| crystal | symmetry | case | functional | remark | result | experiment |
|---|---|---|---|---|---|---|
| SnW2MoS8 | Pmm2, no. 25 | phosphorus on the sulfur site (next to 1 Mo and 2 W), 1 in 16 | HSEsol | - | electronic DOS in a window of about ±0.4 eV centered on the Fermi energy 0.198 states/eV per atom | - |
| YSc2Hf3N6 | C2/m | - | DFT (PBEsol) | - | electronic DOS in a window of about ±0.4 eV centered on the Fermi energy 0.233 states/eV per atom | - |
| Mg14NbBi | P-6m2, no. 187 | neutral vacancy on the magnesium sublattice (next to 1 Bi, 10 Mg and 1 Nb), 48-atom cell | HSE06 hybrid DFT | - | electronic DOS in a window of about ±0.4 eV centered on the Fermi energy 0.404 states/eV per atom | - |
| Mg10LaPd2 | P-1 | neutral Mg-on-Pd antisite, 26-atom cell | r2SCAN+SOC | - | electronic DOS in a window of about ±0.4 eV centered on the Fermi energy 0.485 states/eV per atom | - |
| Mn12Co12WGe11 | P-62m, no. 189 | - | HISS | - | electronic DOS in a window of about ±0.4 eV centered on the Fermi energy 0.244 states/eV per atom; spin polarization ratio near the Fermi energy -24.66 %; maximum site-projected spin moment 3.906 μ_B | - |
| Ta3Nb5P8 | Cm, no. 8 | carbon on the phosphorus site (site 4 of 8), 1 in 16 | r2SCAN meta-GGA | - | electronic DOS in a window of about ±0.4 eV centered on the Fermi energy 0.295 states/eV per atom | - |
| Nb3Au | Pm-3n, no. 223 | arsenic on the niobium site, 1 in 24 | DFT (PBEsol) | - | electronic DOS in a window of about ±0.4 eV centered on the Fermi energy 1.059 states/eV per atom | - |
| TaSi4C5 | P3m1, no. 156 | antimony on the tantalum site, 1 in 4 | optB88-vdW | - | electronic DOS in a window of about ±0.4 eV centered on the Fermi energy 0.206 states/eV per atom | - |
| V5Mo | P-3m1, no. 164 | neutral vacancy on the molybdenum sublattice, 36-atom cell | MS1 | - | electronic DOS in a window of about ±0.4 eV centered on the Fermi energy 1.426 states/eV per atom | - |
| CaCoGa4 | Pmma, no. 51 | neutral vacancy on the cobalt sublattice, 24-atom cell | SG4 | - | electronic DOS in a window of about ±0.4 eV centered on the Fermi energy 0.337 states/eV per atom | - |
| Zr6TiC7 | R-3m, no. 166 | neutral vacancy on the zirconium sublattice (site 1 of 3), 42-atom cell | HSE06 hybrid DFT | - | electronic DOS in a window of about ±0.4 eV centered on the Fermi energy 0.211 states/eV per atom | - |
| WAl5 | P6322, no. 182 | iron on the aluminum site (site 2 of 3), 1 in 40 | DFT (PBEsol) | - | electronic DOS in a window of about ±0.4 eV centered on the Fermi energy 0.248 states/eV per atom; spin polarization ratio near the Fermi energy -2.48 %; maximum site-projected spin moment 2.159 μ_B | - |
| ErPdCu4 | F-43m | - | r2SCAN meta-GGA | doubtful: the cells may be in different spin or electronic states, so their differences needn't come from the stated change | electronic DOS in a window of about ±0.4 eV centered on the Fermi energy 1.090 states/eV per atom; spin polarization ratio near the Fermi energy -58.16 %; maximum site-projected spin moment 2.785 μ_B | - |
| La2NiS | Cmcm, no. 63 | neutral sulfur interstitial, 32-atom cell | r2SCAN+SOC | - | electronic DOS in a window of about ±0.4 eV centered on the Fermi energy 0.666 states/eV per atom | - |
| DyCo2Si2 | I4/mmm, no. 139 | - | r2SCAN meta-GGA | - | electronic DOS in a window of about ±0.4 eV centered on the Fermi energy 0.684 states/eV per atom; spin polarization ratio near the Fermi energy -23.26 %; maximum site-projected spin moment 4.878 μ_B | - |
| ScTaFe4 | F-43m, no. 216 | - | BEEF-vdW | - | electronic DOS in a window of about ±0.4 eV centered on the Fermi energy 0.849 states/eV per atom; spin polarization ratio near the Fermi energy -8.46 %; maximum site-projected spin moment 1.957 μ_B | ScTaFe4 (alloy, P63/mmc): ordered moment = 0.38 μB (for Fe, 1.5 K, neutron powder diffraction) |
| Mg2Al3B10 | P6/mmm, no. 191 | silver on the magnesium site, 25% Ag | DFT (PBEsol) | - | electronic DOS in a window of about ±0.4 eV centered on the Fermi energy 0.119 states/eV per atom | - |
| Hf4Se7Te | P3m1, no. 156 | chlorine on the selenium site (site 2 of 7), 14.3% Cl | DFT-LDA | - | electronic DOS in a window of about ±0.4 eV centered on the Fermi energy 0.272 states/eV per atom | - |
| Ni18Al4GaSi | I4/mmm, no. 139 | - | TASK | - | electronic DOS in a window of about ±0.4 eV centered on the Fermi energy 0.664 states/eV per atom; spin polarization ratio near the Fermi energy -53.62 %; maximum site-projected spin moment 0.340 μ_B | - |
| Cu3SbSe4 | I-42m, no. 121 | - | DFT (PBEsol) | - | electronic DOS in a window of about ±0.4 eV centered on the Fermi energy 0.385 states/eV per atom | - |
| LaMn12 | I4/mmm, no. 139 | - | r2SCAN+rVV10 | doubtful | electronic DOS in a window of about ±0.4 eV centered on the Fermi energy 0.997 states/eV per atom; spin polarization ratio near the Fermi energy -21.00 %; maximum site-projected spin moment 3.136 μ_B | - |
| MgCd5Hg2Te8 | Pm | - | DFT (PBEsol) | - | electronic DOS in a window of about ±0.4 eV centered on the Fermi energy 0.420 states/eV per atom | - |
| Ca6InO8 | Fm-3m, no. 225 | neutral indium-on-calcium antisite defect, 30-atom cell | r2SCAN meta-GGA | - | electronic DOS in a window of about ±0.4 eV centered on the Fermi energy 0.433 states/eV per atom | - |
| ScAl2Si | P4/mmm | Sn substituting for Al, 1 in 16 | TM | - | electronic DOS in a window of about ±0.4 eV centered on the Fermi energy 0.396 states/eV per atom | - |